First-principles data

Nb5Ga3B (#193) was studied in r2SCAN meta-GGA, where its bulk modulus equals 185 GPa.
Nb4FeRu5 (#12) was studied in r2SCAN meta-GGA, where its bulk modulus equals 236 GPa.
Ca2InGaO5 (Cmc21) was studied in r2SCAN meta-GGA, where its bulk modulus equals 126 GPa.
Within r2SCAN meta-GGA, Y3Mg2Au3Zn (Amm2) is found to have a bulk modulus of 82 GPa.
SrCa3Ni (#2) was studied in r2SCAN+rVV10, where its bulk modulus equals 20 GPa.
Ti4VN5 (#12) was studied in r2SCAN meta-GGA, where its bulk modulus equals 285 GPa.
Within r2SCAN meta-GGA, PtZn2 (#63) is found to have a bulk modulus of 165 GPa.
YCuAl11 (#12) was studied in r2SCAN meta-GGA, where its bulk modulus equals 90 GPa.
Within r2SCAN meta-GGA, Cs2Th(AsO4)2 (#141) is found to have a bulk modulus of 70 GPa.
Within r2SCAN meta-GGA, silver pyrosulfate (#2) is found to have a bulk modulus of 42 GPa.
Ca4La2Bi3O2 (I4/mmm) was studied in r2SCAN+rVV10, where its bulk modulus equals 55 GPa.
Sr3Al5 (P63/mmc) was studied in r2SCAN meta-GGA, where its bulk modulus equals 43 GPa.
Within r2SCAN meta-GGA, LaPtCu (#194) is found to have a bulk modulus of 96 GPa.
LiBaP (#187) was studied in r2SCAN+rVV10, where its bulk modulus equals 42 GPa.
Within r2SCAN meta-GGA, Y3PdPtAgIn3 (#174) is found to have a bulk modulus of 92 GPa.
CsK2Ho(PO4)2 (P-3m1) was studied in r2SCAN meta-GGA, where its bulk modulus equals 62 GPa.
Within r2SCAN meta-GGA, ZrNi2Zn3 (P6/mmm) is found to have a bulk modulus of 148 GPa.
Within r2SCAN meta-GGA, Ag5Zn (P-62m) is found to have a bulk modulus of 104 GPa.
Within r2SCAN meta-GGA, TlSnSbO6 (#102) is found to have a bulk modulus of 185 GPa.
Ba2Ir2Ge2B (#12) was studied in r2SCAN meta-GGA, where its bulk modulus equals 62 GPa.
Within r2SCAN meta-GGA, gehlenite C2AS is found to have a bulk modulus of 113 GPa. As measured, Ca2Al2SiO7 (alloy, P-421m) has a bulk modulus of 106.1 GPa (synchrotron X-ray diffraction).
Within r2SCAN meta-GGA, Zn2WMoN4 (P-6m2) is found to have a bulk modulus of 283 GPa.
Within r2SCAN+rVV10, C7H6AgN5 (#14) is found to have a bulk modulus of 24 GPa.
Within r2SCAN meta-GGA, Ba2SrSc2O6 (I4/mmm) is found to have a bulk modulus of 106 GPa.